DFT (PBE) run on BiPd(11-20) slab in P6_3/mmc, No. 194, 13.0 Å thin film finished: work function Φ = 4.27 eV
DFT-LDA run on tetragonal Fe2B(101) slab in I4/mcm, No. 140, 8.0 Å thin film finished: work function Φ = 4.73 eV; vs experimental value: Fe2B (I4/mcm): work function = 3.3 eV
SCAN run on NbSe2 in P63/mmc, sheet, 1 layer finished: work function Φ = 5.62 eV; vs experimental value: NbSe2 (P63/mmc): work function = 5.9 eV
r2SCAN meta-GGA run on orthorhombic Co2Si(100) slab, 4.8 Å thin film (remark: doubtful) finished: work function Φ = 4.52 eV